Computed values

| formula | space group | functional | result | measured |
|---|---|---|---|---|
| C18H18BNO | P-1, no. 2 | r2SCAN+rVV10 | computed band gap E_g 2.79 eV | - |
| ThMn12 | I-4m2, no. 119 | r2SCAN | g(E_F) 0.68 per eV per atom | - |
| VCrC | P3m1, no. 156 | r2SCAN | V 3d orbital occupancy per atom 3.8; occupied V 3d band centre relative to E_F -2.60 eV; Cr 3d orbital occupancy per atom 5.1; occupied Cr 3d band centre relative to E_F -2.54 eV; C 2p orbital occupancy per atom 3.2; occupied C 2p band centre relative to E_F -4.96 eV | - |
| CsKHgS2 | Cmme, no. 67 | r2SCAN+rVV10 shifted to the HSE06 gap | direct-transition absorption onset at α = 1 × 10⁴ cm⁻¹ 3.70 eV; computed onset energy in excess of the band gap E_g 0.47 eV; direct-transition absorption onset at α = 10 × 10⁴ cm⁻¹ 3.96 eV; optical absorption coefficient for vertical transitions at a wavelength of 589 nm 0.00 per μm; ideal solar conversion efficiency of a 0.5 micron thick PV cell without phonon-assisted absorption 0.6 % | - |
| LaNiBi2 | P4/nmm, no. 129 | r2SCAN+rVV10 | principal component of the electric field gradient at the lanthanum site -3.08 ×10²¹ V/m²; La-site field-gradient asymmetry parameter 0.00; absolute value of eQV_zz/h at the lanthanum nucleus 15.4 MHz; maximum lanthanum nuclear quadrupole resonance (NQR) frequency 3.29 MHz; principal component of the electric field gradient at the nickel site 0.80 ×10²¹ V/m²; Ni-site field-gradient asymmetry parameter 0.00 | - |
| CaPd3Cu8 | P3m1, no. 156 | r2SCAN | computed band gap E_g 0.00 eV | - |
| Ba3Pd8Bi | R3m | r2SCAN | CIELAB lightness L* 74; redness (a*) 1; CIELAB yellow-blue coordinate b* 0.00; CIELAB chroma C* 1 | - |
| strontium dithionate | R3, no. 146 | r2SCAN+rVV10 shifted to the HSE06 gap | long-wavelength index of refraction 1.55; ε_∞ 2.39; refractive index n (λ = 589 nm) 1.56; long-wavelength Δn 0.019; 589 nm birefringence 0.016; V-number 57 | - |
| AmBrCl2 | Pm, no. 6 | r2SCAN+rVV10 | magnitude of the spin contribution to the americium magnetic moment in the presence of SOC 5.66 μ_B; net μ_spin (SOC) 5.84 μB per formula unit | - |
| CeU2O6 | Immm, no. 71 | r2SCAN+U | magnetic moment at the Ce site 0.43 μ_B; magnetic moment at the U site 1.56 μ_B | - |
| SrPdAuGe2 | I-4m2, no. 119 | r2SCAN | width of the energy range where the principal components of Re ε differ in sign 0.00 eV; mean ε2 over 800–2500 nm (interband only, no Drude term) 17 | - |
| Li4Tm3YS8 | R-3m | r2SCAN | m_e* 0.52 m0 | - |
| Cs2CO3 | Pnma | r2SCAN | E_form -1.88 eV/atom | Cs2CO3 (P21/c): formation enthalpy = -1.933 eV/atom (298 K) |
| Ta4Ru5In | P4/mmm | r2SCAN | imaginary part of the interband dielectric function at 0.5 eV 59; imaginary part of the interband dielectric function at 0.75 eV 43; imaginary part of the interband dielectric function at 1 eV 27; imaginary part of the interband dielectric function at 1.25 eV 21; imaginary part of the interband dielectric function at 1.5 eV 16; imaginary part of the interband dielectric function at 2 eV 19 | - |
| lanthanum scandate | P6_3/mmc, no. 194 | r2SCAN | effective mass of conduction electrons within the a–b plane 0.70 m0; electron mass parallel to the c-axis 31 m0 | - |
| mercury(II) tungstate | C2/c, no. 15 | HSE06 | computed band gap E_g 3.74 eV | - |
| TiCu5Au6 | Immm, no. 71 | r2SCAN | imaginary part of the interband dielectric function at 0.5 eV 87; imaginary part of the interband dielectric function at 0.75 eV 64; imaginary part of the interband dielectric function at 1 eV 45; imaginary part of the interband dielectric function at 1.25 eV 36; imaginary part of the interband dielectric function at 1.5 eV 35; imaginary part of the interband dielectric function at 2 eV 29 | - |
| Li5CrBr2Cl6 | Cmmm, no. 65 | HSE06 | computed band gap E_g 3.57 eV | - |
| LaRu2Ga2C | P4/mmm, no. 123 | r2SCAN | mean La Bader volume 21.0 Å³; mean Ru Bader volume 16.5 Å³; mean Ga Bader volume 16.3 Å³; mean C Bader volume 9.9 Å³ | - |
| ScNiCuIn | F-43m, no. 216 | r2SCAN | g(E_F) 0.57 per eV per atom | - |
| La4GaAsSe2 | P2/m, no. 10 | r2SCAN+rVV10 | reflectivity at 450 nm 29 %; reflectivity at 550 nm 28 %; reflectivity at 633 nm 27 %; reflectivity at 650 nm 29 % | - |
| Ta3W4 | I4/mmm, no. 139 | r2SCAN | N(E_F) with SOC 0.57 per eV per atom; cohesive energy with SOC 7.66 eV/atom | - |
| NiRh2Pt6 | C2/m | r2SCAN | g(E_F) 1.08 per eV per atom | - |
| C4H5AgN4S2 | P-1 | r2SCAN+rVV10 | volume 12.2 Å³ per atom | volume = 13.21 Å³/atom (293 K, diffraction) |